| Crystal | Symmetry | Case | Functional | Remark | Result | observed |
|---|---|---|---|---|---|---|
| ordered Ga0.5Al1.5BN3 | No. 156 | - | PET-OMat-S (machine-learned potential) | - | elastic constant C44 106.8 GPa; Voigt-Reuss-Hill Poisson ratio ν_VRH 0.297; Vickers hardness H_V from an empirical formula 15.33 GPa; v_L (polycrystal) 9.605 km/s; S-wave velocity of the polycrystalline material 5.159 km/s; Debye temperature Θ_D from the average sound velocity 815.6 K | - |
| CaAl2Se2S2 | No. 81 | - | r2SCAN | - | volume per atom 25.0 Å³/atom | - |
| LiAlSiS4 | No. 82 | - | MS0 | - | calculated minimum vertical band gap 4.364 eV | - |
| Hf6CoSe2 | P-62m | - | PBEsol+DMFT | - | largest persistent d-electron local moment in the paramagnet 0.087 μB; instantaneous d-shell moment (maximum over sites) 1.439 μB; effective mass enhancement 1.044 | - |
| Cr2B3 | No. 63 | - | OFR2 | - | electronic density of states near the Fermi level (within about 0.2 eV) 0.625 states/eV per atom | - |
| TiCo6Si5 | No. 65 | - | PBEsol | - | volume per atom 10.7 Å³/atom | - |
| Ba4GaTaO8 | Cmmm | - | MACE-MPA-0 (machine-learned potential) | - | VRH shear modulus G 45.77 GPa; E_VRH 118.2 GPa; Voigt-Reuss-Hill Poisson ratio ν_VRH 0.291; v_L (polycrystal) 4.801 km/s; S-wave velocity of the polycrystalline material 2.605 km/s; Debye temperature Θ_D from the average sound velocity 341.2 K | - |
| TaIr | No. 129 | - | PBEsol+SOC | - | electronic density of states near the Fermi level (within about 0.2 eV) 0.860 states/eV per atom | - |
| Mn5Pd | Pmmm | - | r2SCAN | doubtful: a missing or small moment may come from starting with too little spin, or none | formation enthalpy 0.54 eV atom⁻¹ | - |
| Sn2Ge2SeSTe2 | Pm | at 2 GPa | HSE06 | - | calculated bandgap energy 0.39 eV | - |
| BaW2O6 | No. 162 | - | vdW-DF2 | - | optical reflectance for 589 nm light 8.891 %; 589 nm refractive index 1.850; Im(ñ) at 589 nm 0.013; 193 nm refractive index 1.780; Im(ñ) at 193 nm 0.551 | - |
| Au2Ag2Ga | No. 127 | -3% [110] uniaxial strain | r2SCAN | - | crystallographic density D_x 12.19 g/cm^3; average nearest-neighbor distance 2.633 Å; shortest Au–neighbor distance in the first coordination shell 2.513 Å; ⟨ε_⊥⟩ 1.309 % | - |
| MgCdTe2 | Amm2 | +3% uniaxial strain along [010], other dimensions held | HSE06 | - | calculated bandgap energy 2.07 eV | - |
| YPdSn2 | No. 129 | - | PBEsol | - | formation enthalpy -0.75 eV atom⁻¹ | - |
| La2Mn2O5 | Pbam | +4.5% shear strain between [001] and [010] | PBEsol+DMFT | - | calculated bandgap energy 0.00 eV | - |
| C2H12B2N2 | P21/c | - | r²SCAN+D4+SOC | - | formation enthalpy -0.26 eV atom⁻¹ | - |
| Cd2Ga3AlIn2 | C2/m | - | r2SCAN | - | electronic density of states near the Fermi level (within about 0.2 eV) 0.364 states/eV per atom | - |
| Nb3V | No. 63 | -2% [001] uniaxial strain | r2SCAN | - | cell length a 9.072 Å; lattice constant b 9.292 Å; length of lattice vector c 3.184 Å; crystallographic density D_x 8.158 g/cm^3; average nearest-neighbor distance 2.746 Å; shortest V–neighbor distance in the first coordination shell 2.719 Å | - |
| C2H5N11O2 | No. 2 | pressurized to 1.5 GPa | rVV10 | - | volume per atom 9.6 Å³/atom | C2H5N11O2 (P-1) at ambient pressure: volume = 10.44 Å³/atom (153 K, diffraction) |
| CrV2WN4 | No. 156 | P3m1 ordering, 9% unlike pairs | MS0 | - | electronic density of states near the Fermi level (within about 0.4 eV) 0.572 states/eV per atom | - |
| C26H12Br4FeO2S12 | No. 15 | +1% (001) biaxial strain | rVV10 | - | electronic density of states near the Fermi level (within about 0.4 eV) 0.108 states/eV per atom; spin polarization near the Fermi level -42.40 %; max. atomic spin moment m_s 3.645 μB; strain energy -0.019 meV per atom; mean biaxial stress (tension positive) 0.120 GPa | - |
| Ni9AuSn2 | P-3m1 | - | AM05 | - | calculated bandgap energy 0.00 eV | - |
| LiBa2CuO4 | No. 123 | - | HSE06 | - | calculated bandgap energy 1.83 eV | - |
| RbMnSb | No. 129 | - | LMBJ | - | calculated bandgap energy 0.98 eV | - |